DFT results

- LaYP₂O₈ (I4̄m2): PBE computed band gap 5.64 eV
- Ga₂SeS, nanosheet: HSE06 computed band gap 3.19 eV
- HfSi₂N₄ (Pm): r2SCAN0 computed band gap 4.58 eV
- zirconium silicon sulfide (P4/nmm), (100) surface, 12.4 Å thick layer: PBE computed band gap 0.00 eV; vs observed: bulk ZrSiS (tetragonal layered, P4/nmm): band gap 0 eV (metallic, no gap)
- GeSb₂STe₃ (R3m), nanosheet, 1L nanosheet: vdW-DF-cx computed band gap 0.33 eV
- Ag₂CuSn (Pmmn), (100) surface, 7.1 Å thick layer: PBEsol computed band gap 0.00 eV
- TiVC₂ (P4/mmm), (110) surface, 4.2 Å thick layer: PBE computed band gap 0.00 eV
- Ta₂NbTe₆ (Cm): PBE computed band gap 0.00 eV
- stishovite (silicon(IV) oxide): LDA computed band gap 5.04 eV; vs observed: optical gap 8.75 eV (single crystal, 290 K, optical absorption threshold)
- lithium indate (R3̄m), (112̄0) surface, 7.9 Å thick layer: LDA computed band gap 1.40 eV; vs observed: bulk LiInO2 (tetragonal, I41/amd): band gap 4.0 eV (powder, UV-vis diffuse reflectance)
- ScAlO3 (C2/m), (100) surface, 12.3 Å film: PBEsol computed band gap 4.23 eV
- CaCdSbI (Pmm2): PBE0@PBE computed band gap 2.35 eV
- Ga2AlP2As (I-4m2), (100) surface, 5.9 Å film: r²SCAN computed band gap 0.51 eV
- HfPtSSe3 (Pm), sheet, 2 layers: HSE06 computed band gap 0.99 eV
- Sc₄InN₅ (C2/m), (100) surface, 13.8 Å thick layer: r2SCAN+D3(BJ) computed band gap 0.00 eV
- MgZnO2 (P3m1): r²SCAN computed band gap 2.31 eV; vs observed: MgZnO2 (alloy, P63mc): band gap 4.5 eV (film)
- LaY2ScO6 (R3): HSE06 computed band gap 5.89 eV
- disilver selenide (Cmcm), (100) surface, 4.5 Å thick layer: HSE06@PBE computed band gap 2.68 eV; vs observed: bulk Ag2Se (P212121): band gap 0.2 eV (polycrystal)
- Ni₂Cu (I4/mmm), (100) surface, 3.7 Å thick layer: PBE computed band gap 0.00 eV
- Pb₃SO₆ (P2₁/m), nanosheet, 1L nanosheet: HSE06@PBE computed band gap 3.74 eV
- GeSiO4 (C2221), (110) surface, 5.0 Å film: PBE0@PBE computed band gap 7.04 eV
- γ-indium(II) selenide (R3m): HSE06@PBE computed band gap 0.85 eV; vs observed: band gap 1.32 eV (rhombohedral, indirect)
- SnGeC₂ (Cm): PBEsol computed band gap 1.94 eV
- Cu₂As (P4/nmm), (100) surface, 3.7 Å thick layer: PBEsol computed band gap 0.00 eV
- ScInN₂ (R3̄m): HSE06 computed band gap 2.16 eV
- δ-Al₃Ni₂ (P3̄m1), (0001) surface, 4.9 Å thick layer: PBE computed band gap 0.00 eV
- zinc-blende GaP (F-43m): PBE computed band gap 1.58 eV; vs observed: band gap 2.25 eV (zincblende, indirect)
- bcc elemental potassium: PBEsol computed band gap 0.00 eV; vs observed: band gap 0 eV (a metal, no gap)
- Ga₃AsSb₂ (I4̄m2), (100) surface, 4.2 Å thick layer: r²SCAN computed band gap 1.00 eV
- AlIn₂Ga₃As₆ (P31m), (101̄0) surface, 6.1 Å thick layer: GLLB-SC computed band gap 1.67 eV
- alpha-cristobalite GeO2 (P41212), (001) surface, 5.5 Å film: HSE06@PBE computed band gap 3.91 eV; vs observed: bulk GeO2 (amorphous): optical gap 5.6 eV (absorption edge, fused glass)
- Li₆AsPO₈ (Pm): HSE06@PBE computed band gap 6.39 eV